First-principles data

Calculations on D022 InPd3 (under uniaxial strain of -3% in the [100] direction) with AM05 yield a DOS within ~0.2 eV of EF of 0.467 states/eV per atom and a Fermi-surface average of vF of 5.788 10⁵ m/s.

With hybrid DFT (HSE06), we obtain for AuBiCs2 (No. 63) (+3% biaxial strain parallel to (001), zero out-of-plane strain) a computed direct band gap of 1.140 eV, a ΔE vs. the undeformed cell of 7.072 meV atom⁻¹ and a mean in-plane stress σ∥ (positive = tensile) of 0.760 GPa.

With DFT-PBEsol, we obtain for Br6CdCrTl (No. 149) a maximum site-projected spin moment of 2.877 μ_B, a magnetocrystalline anisotropy energy E_MCA (positive favors an easy axis) of -0.004 meV atom⁻¹, a MCA energy density (+ easy axis, − easy plane) of -0.021 MJ/m³ and an orbital moment of the most magnetic element of 0.016 μ_B.

With hybrid DFT (HSE06), we obtain for ordered FrZn0.5Cd0.5As (No. 187) (+1.5% equibiaxial strain in (0001)) a ΔE vs. the undeformed cell of 4.535 meV atom⁻¹ and a mean in-plane stress σ∥ (positive = tensile) of 1.333 GPa.

With DFT (r2SCAN), we obtain for MoNbTa4 (No. 12) a θD from the mean sound velocity of 276.9 K.

Calculations on ordered Ti4Si0.5Ge0.5C2S (No. 44) (external pressure of 8 GPa) with vdW-DF3-opt2 yield a DOS within ~0.4 eV of EF of 0.351 states/eV per atom.

Calculations on GeSb4S7 (P-3m1) with hybrid DFT (HSE06) yield a CBM effective mass of 0.22 m0.

With DFT (r2SCAN), we obtain for NNbTi (No. 129) (in the ZrNbN lattice) a C33 of 283.8 GPa, a C44 of 69.23 GPa, a ν (Hill average) of 0.280, a polycrystalline longitudinal sound velocity of 5.878 km s⁻¹, a transverse elastic wave velocity in the polycrystal of 3.247 km s⁻¹ and a θD from the mean sound velocity of 442.1 K.

With hybrid DFT (HSE06), we obtain for Ba2SnTiO6 (Fm-3m) (-4.5% uniaxial strain along [110]) a computed band-gap energy of 4.6 eV.

Calculations on ordered Pt2Si0.5Ge0.5 (No. 31) with PET-OMat-S (machine-learned potential) yield a lowest q = 0 optical phonon frequency ν_opt (minus sign if imaginary) of 25.44 cm-1.

Calculations on Pb3U (No. 123) with DFT (r2SCAN) yield a DOS within ~0.4 eV of EF of 0.699 states/eV per atom and a maximum site-projected spin moment of 2.763 μ_B. Experiment gives Pb3U (Pm-3m) an ordered moment of 1.7 μB (polycrystal, for U, 4.2 K, powder neutron diffraction).

Calculations on Lu4Sc2IrO12 (P1) with DFT (r2SCAN) yield a heat of formation of -3.2 eV/atom.

With rev-vdW-DF2, we obtain for strontium indate (No. 166) a bulk modulus of 102 GPa.

With hybrid DFT (HSE06), we obtain for monoclinic copper germanium sulfide a computed band-gap energy of 1.2 eV. Measurements on it find a band gap of 1.65 eV (powder, 295 K, quantum-efficiency edge).

With DFT-PBEsol, we obtain for CsRbI2O6 (Pm) a photon energy at which the absorption coefficient reaches 10 μm⁻¹ of 3.254 eV, a reflectance at 589 nm of 14.87 %, a n at 589 nm of 2.255, an extinction coefficient at 589 nm of 0.000, a n at 193 nm of 1.883 and an extinction coefficient at 193 nm of 0.668.

Calculations on KSe2V (No. 194) (in the KNbSe2 lattice) with DFT (r2SCAN) yield a bulk modulus of 45 GPa.